Computed values

compound	space group	system	method	remark	result	experiment
As6GaIn5	P3m1	P on the As site (site 6 of 6), 1 in 18	HSE06 hybrid DFT	-	calculated largest energy gap near the Fermi level 0.376 eV; calculated energy separation between the highest filled and lowest empty states 0.376 eV	-
CaCs2I4	I4/mmm	Se on the I site (2-fold site), 1 in 20	HSE06 hybrid DFT	doubtful: the cells may be in different spin or electronic states, so their differences needn't come from the stated change	calculated largest energy gap near the Fermi level 2.508 eV; calculated energy separation between the highest filled and lowest empty states 1.544 eV	-
Cd7S8Zn	Imm2	-	HSE06 hybrid DFT	-	calculated largest energy gap near the Fermi level 1.216 eV; calculated energy separation between the highest filled and lowest empty states 1.216 eV	-
AuClI2Rb4	P2/m	-	HISS	-	calculated largest energy gap near the Fermi level 3.935 eV; calculated energy separation between the highest filled and lowest empty states 3.935 eV	-
monoclinic lanthanum oxyorthosilicate	-	Bi on the Si site, 1 in 4	HSE06 hybrid DFT	-	calculated largest energy gap near the Fermi level 2.861 eV; calculated energy separation between the highest filled and lowest empty states 1.885 eV; total spin moment m_s of the cell 1 Bohr magnetons; maximum spin magnetic moment on a single atom 0.422 Bohr magnetons	La2SiO5 (P21/c): optical gap 4.94 eV (undoped, indirect Tauc plot, diffuse reflectance)
Sr4HgPb2	R-3m	Ga substituting for Pb, 1 in 8	r²SCAN0	doubtful	calculated largest energy gap near the Fermi level 0.961 eV; calculated energy separation between the highest filled and lowest empty states 0.961 eV; total spin moment m_s of the cell 1 Bohr magnetons	-
Au2MgO4	C2/c	neutral Mg vacancy, 28-atom cell	HSE06 hybrid DFT	-	calculated largest energy gap near the Fermi level 1.718 eV; calculated energy separation between the highest filled and lowest empty states 1.035 eV; total spin moment m_s of the cell 2 Bohr magnetons; maximum spin magnetic moment on a single atom 0.689 Bohr magnetons	-
Ge2Li4N6Sr3	C2/m	neutral N vacancy (4-fold site), 45-atom cell	DFT-LDA	-	calculated largest energy gap near the Fermi level 1.803 eV; calculated energy separation between the highest filled and lowest empty states 0.036 eV	-
Ag2CdSiS4	Pmn21	O substituting for S (site 1 of 3), 1 in 16	vdW-DF2	-	calculated largest energy gap near the Fermi level 0.947 eV; calculated energy separation between the highest filled and lowest empty states 0.947 eV	undoped Ag2CdSiS4 (Pmn21): band gap 2.56 eV (powder, diffuse reflectance)
CsRbSeTe	P3m1	neutral Te self-interstitial, 36-atom cell	DD-r²SCANH	-	calculated largest energy gap near the Fermi level 2.172 eV; calculated energy separation between the highest filled and lowest empty states 2.172 eV	-
InGa3Sb4	Pm	-	HSE06 hybrid DFT	-	calculated largest energy gap near the Fermi level 0.277 eV; calculated energy separation between the highest filled and lowest empty states 0.277 eV	Ga0.75In0.25Sb (alloy, F-43m): band gap 0.5 eV (polycrystal, 300 K, electrical and optical)
Cd2HgS3	Cc	Zn on the Hg site, 1 in 6	HSE06 hybrid DFT	-	calculated largest energy gap near the Fermi level 1.649 eV; calculated energy separation between the highest filled and lowest empty states 1.649 eV	-
Cu2O (cuprous oxide)	Pn-3m	-	evGW0@r²SCAN	-	calculated largest energy gap near the Fermi level 1.310 eV; calculated energy separation between the highest filled and lowest empty states 1.310 eV	band gap 2.2 eV (direct)
Al4As3In4Sb5	Cm	neutral Cu interstitial, 32-atom cell	r2SCAN meta-GGA	-	calculated largest energy gap near the Fermi level 0.390 eV; calculated energy separation between the highest filled and lowest empty states 0.000 eV	-
AlCdCuS3	Cm	neutral Cd-on-Al antisite defect, 36-atom cell	r2SCAN meta-GGA	-	calculated largest energy gap near the Fermi level 1.396 eV; calculated energy separation between the highest filled and lowest empty states 0.000 eV	-
I4Ra	P-1	S on the I site (site 2 of 4), 1 in 24	r²SCAN+D3(BJ)-ATM	-	calculated largest energy gap near the Fermi level 1.238 eV; calculated energy separation between the highest filled and lowest empty states 0.534 eV	-
S2Se8Sn4Ti	P3m1	neutral S-on-Se antisite defect (site 4 of 8), 45-atom cell	HSE06+D3	-	calculated largest energy gap near the Fermi level 0.788 eV; calculated energy separation between the highest filled and lowest empty states 0.788 eV	-
Bi2O4Sr	C2/m	S on the O site (site 2 of 4), 6.25% S	r²SCAN0	-	calculated largest energy gap near the Fermi level 4.273 eV; calculated energy separation between the highest filled and lowest empty states 4.273 eV	-
In3Ga2PAs4	Cm	neutral Ga-on-In antisite (next to 2 As and 2 P), 30-atom cell	DD-r²SCANH	-	calculated largest energy gap near the Fermi level 0.879 eV; calculated energy separation between the highest filled and lowest empty states 0.879 eV	-
O7Si2V2	C2/m	B on the Si site, 1 in 6	HSE06 hybrid DFT	doubtful: the cell isn't fully relaxed	calculated largest energy gap near the Fermi level 1.087 eV; calculated energy separation between the highest filled and lowest empty states 0.601 eV; total spin moment m_s of the cell 11 Bohr magnetons; maximum spin magnetic moment on a single atom 1.661 Bohr magnetons	-
Cd2S2Se3Zn3	Imm2	In on the Zn site (next to 2 S and 2 Se), 1 in 9	HSE06 hybrid DFT	doubtful: a hybrid seldom loses a moment, so this one has probably kept a false state from its start	calculated largest energy gap near the Fermi level 1.636 eV; calculated energy separation between the highest filled and lowest empty states 0.000 eV; total spin moment m_s of the cell 0.000 Bohr magnetons; maximum spin magnetic moment on a single atom 0.000 Bohr magnetons	-
AlN8Sc7	P2/m	C on the N site (site 3 of 4), 1 in 16	HSE06 hybrid DFT	-	calculated largest energy gap near the Fermi level 0.568 eV; calculated energy separation between the highest filled and lowest empty states 0.000 eV	-
rock-salt CdS	Fm-3m	V substituting for Cd, 12.5% V	TASK	-	calculated largest energy gap near the Fermi level 0.580 eV; calculated energy separation between the highest filled and lowest empty states 0.349 eV	undoped CdS (phase not stated): band gap 2.4 eV (bulk crystal)
AgCNO	P21/m	-	HSE06 hybrid DFT	-	calculated largest energy gap near the Fermi level 3.429 eV; calculated energy separation between the highest filled and lowest empty states 3.429 eV	-